## Be1 Cd1 S2 Se3 Te1 Zn4 (space group P1, triclinic)
PBEsol results
cell volume per atom: 22 Å³/atom

## ordered Si<sub>0.5</sub>Sn<sub>0.25</sub>Ge<sub>0.25</sub> (space group Cc, monoclinic)
WC results
cell volume per atom: 24 Å³/atom

## Ag3 Hf1 Na1 S4 (space group P-43m, cubic)
LDA results
cell volume per atom: 23 Å³/atom

## AgTaO<sub>3</sub> (silver tantalate) (space group R-3c, rhombohedral)
r2SCAN+D3(BJ)-ATM results
cell volume per atom: 12 Å³/atom
experimental value: AgTaO3 (R3c): volume 12.10 Å³/atom (diffraction)

## Ir5 Re1 (space group Cmmm, orthorhombic), under biaxial strain of +1.5% in the (001) plane
PET-OMAD-S (machine-learned potential) results
cell volume per atom: 14 Å³/atom

## ordered Ga<sub>0.75</sub>Al<sub>0.25</sub>P<sub>0.75</sub>Sb<sub>0.25</sub> (space group Amm2, orthorhombic)
r2SCAN results
cell volume per atom: 22 Å³/atom

## Al1 Ga1 O3 (space group R32, rhombohedral)
r2SCAN results
cell volume per atom: 9 Å³/atom

## Ga1 N3 Sc2 (space group P2<sub>1</sub>/m, monoclinic)
PBEsol results
cell volume per atom: 11 Å³/atom

## Cd1 Mo1 O8 Sr1 W1 (space group I-4, tetragonal)
PET-OMat-S (machine-learned potential) results
cell volume per atom: 14 Å³/atom

## MgNbPt2 (space group P4/mmm)
r2SCAN results
cell volume per atom: 16 Å³/atom

## ordered AlP<sub>0.6</sub>As<sub>0.4</sub> (space group Imm2, orthorhombic), under 1 GPa pressure
PBEsol results
cell volume per atom: 21 Å³/atom

## CuNb2Sb3 (space group P-4m2)
PBEsol results
cell volume per atom: 19 Å³/atom

## Fe1 Mn2 Ni1 (space group Pmm2, orthorhombic)
HSE06 results
cell volume per atom: 10 Å³/atom

## As1 Ba2 (space group I4/mmm, tetragonal)
r2SCAN results
cell volume per atom: 38 Å³/atom
experimental value: volume 38.07 Å³/atom (diffraction)

## CrTiSi3C5 (space group P3m1), +1% biaxial strain in the (0001) plane
r2SCANh results
cell volume per atom: 11 Å³/atom

## Ca2 Cu1 F2 O2 (space group I4/mmm, tetragonal)
LDA results
cell volume per atom: 12 Å³/atom